First-principles data

Formula  Space group  Case  measured  Theory  Remark  Cell volume per atom [Å3/atom]
Mg₃Hg₃Se₅S  Cm  under biaxial strain of +1% in the (001) plane  -  DFT-PBE  -  28
ScAlN2  Pmmn  -  -  PET-OMat-S (machine-learned potential)  -  10
KNaFe₂F₇  Imm2  -  -  PBE+U  -  14
MgZnGeO₄  Imma  -  -  rigid-ion Morse (force field)  -  10
Sn2PbSi5  Cmm2  -  -  PET-OMat-S (machine-learned potential)  -  26
Pt₃Zn₃Ga₂  Pm  -  -  PET-OMat-S (machine-learned potential)  -  15
Au₂AgIn  Amm2  -  -  DFT-r2SCAN  -  18
LiY3Pd2Ag2  R-3m  -  -  SevenNet-0 (machine-learned potential)  -  23
ScGaAl₂P₄  P4/mmm  -  -  DFT-r2SCAN  -  17
LaLuSc₂O₆  P3̄m1  under biaxial strain of -0.5% in the (0001) plane  -  DFT-r2SCAN  -  14
Ni2RuCuAl2  P-4m2  at 5 GPa  -  SevenNet-l3i5 (machine-learned potential)  -  15
In3Ga2AlN6  P3m1  +3% uniaxial strain along [11-20]  -  PET-OMat-S (machine-learned potential)  -  14
Au₂Pb  Fd3̄m  -  volume = 20.75 Å³/atom (diffraction)  SCAN  -  21
MoAg  P4/mmm  -1.2% biaxial strain in the (001) plane  -  PET-OMat-S (machine-learned potential)  -  16
SiGeN2O  P21  -  -  DFT-PBEsol  -  13
CuAu-ordered Ga2SbAs  P-4m2  +0.5% biaxial strain in the (001) plane  -  r2SCAN+SOC  -  26
Pt₃PdGeSi₃  Pm  -  -  DFT-PBEsol  -  15
WMo₃S₂Se₆  Cm  under biaxial strain of -1.5% in the (100) plane  -  GFN1-xTB (tight binding)  doubtful: it relaxed to a cell whose proportions differ from the given one's by over 8%  19
Ti₂CN  C2/m  -  -  DFT-r2SCAN  -  10
Li₂NiW₂O₈  P1̄  -  volume = 10.34 Å³/atom (diffraction)  PBE+U  -  11
CuRu₃Al₂  P3̄m1  -  -  DFT-PBE  -  13
InAl2  Immm  -  -  DFT-PBE  -  20
Mg2Cd2Se3Te  P3m1  +2.4% biaxial strain in the (0001) plane  -  SevenNet-0+D3(BJ) (machine-learned potential)  -  30
Tl3Mn2F7  I4/mmm  -  -  PBE+U  -  17